Simulation summary

At the DFT (PBE) level, Cr4NbN5 (Immm) shows a magnetic moment of 1.0 μB/atom. According to DFT (PBEsol), spinel zinc thiochromite (Fd-3m, no. 227) has a magnetic moment of 0.9 μB/atom. Experimentally, it has a saturation moment per atom of 0.8571 μB (single crystal, in a saturating field, 1.5 K, pulsed-field magnetisation). At the PBE+U level, ZrV3O8 (C2/m) (-3% uniaxial strain along [010]) shows a magnetic moment of 0.2 μB/atom. At the PW91+U level, SrFeCO2 (P4/mmm, no. 123) (-3% uniaxial deformation along [001]) shows a magnetic moment of 0.4 μB/atom. According to hybrid DFT (HSE06), RbNaCuBr4 (I-4m2) has a magnetic moment of 0.1 μB/atom. According to DFT (LDA), WMo2ReS8 (P3m1) has a magnetic moment of 0.0 μB/atom. According to RPBE+U, kieserite-type H2NiSeO5 has a magnetic moment of 0.2 μB/atom. According to DFT (r2SCAN), RhCo4Ag (P-6) has a magnetic moment of 1.4 μB/atom. At the DFT (PBEsol) level, HfTaFe4 (P63mc) shows a magnetic moment of 0.9 μB/atom. According to vdW-DF, ZnNi3O4 (R-3m, no. 166) (biaxial ε∥ = +2%, (0001) plane) has a magnetic moment of 0.0 μB/atom. At the WC level, Bi2FeAlO6 (R3, no. 146) (biaxial ε∥ = +1.5%, (0001) plane) shows a magnetic moment of 0.5 μB/atom. At the DFT (LDA) level, a freestanding sheet of SbVSe4 (uniaxially strained in-plane by -0.8%, normal to a shortest lattice vector) shows a magnetic moment of 0.0 μB/atom.